First-principles data

At the r2SCAN level, BeO [No. 136] shows an electrons per atom (filled shells, O 2p) of 5.0 and a band centre from the valence band top (filled shells, O 2p) of -2.59 eV.

At the r²SCAN shifted to the HSE06 gap level, GeB3 [Imma] shows a refractive index at 589 nm (along a) of 3.74, a refractive index at 589 nm (along b) of 3.53 and a refractive index at 589 nm (along c) of 3.12.

According to r²SCAN+rVV10, (NO2)AsF6 [No. 12] has an energy above hull of 0.0 meV/atom, a cohesive energy of 3.58 eV/atom and a density of 3.26 g/cm³.

At the r2SCAN level, Hf2ZnIn [No. 123] shows a plasma frequency of 4.40 eV, a rms Fermi velocity of 4.41 ×10⁵ m/s, a resistivity times mean free path of 11.9 ×10⁻¹⁶ Ω m², a lowest plasma frequency of 3.35 eV, a highest plasma frequency of 4.84 eV and a resistivity times mean free path along best axis of 10.1 ×10⁻¹⁶ Ω m².

At the r²SCAN+rVV10 level, Ag2AuSnSe4 [I-42m] shows a calculated band gap of 0.0 eV.

According to r2SCAN, Sc8Zr2In [No. 12] has a formation energy of -0.1 eV/atom.

At the HSE06 level, SrCaFe2O5 [No. 33] shows a calculated band gap of 3.3 eV.

According to r2SCAN, VNi6 [R-3m] has a plasma frequency of 2.78 eV, a rms Fermi velocity of 1.80 ×10⁵ m/s, a resistivity times mean free path of 12.7 ×10⁻¹⁶ Ω m², a lowest plasma frequency of 2.54 eV, a highest plasma frequency of 2.89 eV and a resistivity times mean free path along best axis of 12.4 ×10⁻¹⁶ Ω m².

At the r2SCAN level, Ca2ZnAsP [No. 11] shows a gap slope with pressure of -36.7 meV/GPa, a calculated gap slope with log volume of 2.06 eV, a calculated least direct gap slope with log volume of 2.06 eV and a hydrostatic bulk modulus of 56.0 GPa.

According to r²SCAN+U, A-site-ordered perovskite CaCu3Fe4O12 [No. 204] has an absorption of a small sphere in water (400 to 700 nm) of 15 μm²/μm³ and an absorption of a small sphere in water (700 to 1350 nm) of 7.7 μm²/μm³.

At the r2SCAN level, CaCu2Si [No. 160] shows a nearest neighbours (Cu–Si) of 2.37 Å, a nearest neighbours (Cu–Cu) of 2.42 Å and a nearest neighbours (Ca–Cu) of 2.90 Å.

At the r2SCAN level, Y2RuGa6 [No. 164] shows a resistivity times mean free path along worst axis of 19.7 ×10⁻¹⁶ Ω m².

In experiments on U3Sb4 (I-43d), the volume is 26.87 Å³/atom (diffraction). At the r²SCAN+rVV10 level, U3Sb4 [I-43d] shows a volume of 28 Å³/atom.

According to r2SCAN, RhAu2Zn2 [No. 65] has a colour CIELAB (L*) of 82, a colour CIELAB (a*) of 2, a colour CIELAB (b*) of 9 and a colour CIELAB (C*) of 9.

According to r2SCAN, La3MgPt [No. 12] has a permittivity at 633 nm (ε1) of -11 and a permittivity at 633 nm (ε2) of 18.

At the r2SCAN level, Li2CaLuF8 [No. 82] shows a states at the Fermi level per eV per atom of its element (Ca 3d) of 0.024, a states at the Fermi level per eV per atom of its element (Lu 5d) of 0.018, a states at the Fermi level per eV per atom of its element (Lu 4f) of 1.27 and a states at the Fermi level per eV per atom of its element (F 2p) of 1.00.

At the r2SCAN level, TiMo2 [I4/mmm] shows a shear modulus of 87.8 GPa, a Young's modulus of 230 GPa, a Poisson ratio of 0.31, a density of 8.46 g/cm³, a hydrostatic bulk modulus of 203 GPa and a universal anisotropy index of 0.62.

At the r²SCAN shifted to the HSE06 gap level, Na4IrSbO6 [C2] shows a refractive index at long wavelengths of 1.95, an electronic permittivity of 3.81, a refractive index at 589 nm of 2.01, a birefringence at long wavelengths of 0.154, a birefringence at 589 nm of 0.188 and a Abbe number of 21.

According to r2SCAN, Cu2NiSnS4 [No. 5] has an electrons per atom (filled shells, Cu 3d) of 9.7, a band centre from the Fermi level (filled shells, Cu 3d) of -2.31 eV, an electrons per atom (filled shells, Ni 3d) of 8.5, a band centre from the Fermi level (filled shells, Ni 3d) of -2.80 eV, an electrons per atom (filled shells, Sn 5s) of 1.3 and a band centre from the Fermi level (filled shells, Sn 5s) of -8.98 eV.

At the r²SCAN+rVV10 shifted to the HSE06 gap level, CdAlBiTe [No. 160] shows a refractive index at 589 nm (across c) of 3.67 and a refractive index at 589 nm (along c) of 4.05.

According to r²SCAN+rVV10, Rb3Na2LiI6 [No. 12] has a nearest neighbours (Li–I) of 3.11 Å, a nearest neighbours (Na–I) of 3.22 Å and a nearest neighbours (Rb–I) of 3.57 Å.

According to r²SCAN+rVV10, LiUCl6 [No. 5] has a field gradient Vzz (Li) of -0.038 ×10²¹ V/m², a field gradient's asymmetry (Li) of 0.16, a quadrupole coupling size (Li) of 0.037 MHz and a highest NQR line (Li) of 0.018 MHz.

According to r²SCAN+rVV10, AuGa2Te4 [No. 111] has an elastic constant (C11) of 52.3 GPa, an elastic constant (C12) of 40.1 GPa, an elastic constant (C13) of 29.8 GPa, an elastic constant (C33) of 56.2 GPa, an elastic constant (C44) of 18.6 GPa and an elastic constant (C66) of 14.6 GPa.

At the r2SCAN level, CsIrHF6 [No. 1] shows a nearest neighbours (H–F) of 1.06 Å, a nearest neighbours (Ir–F) of 1.88 Å and a nearest neighbours (Cs–F) of 2.99 Å.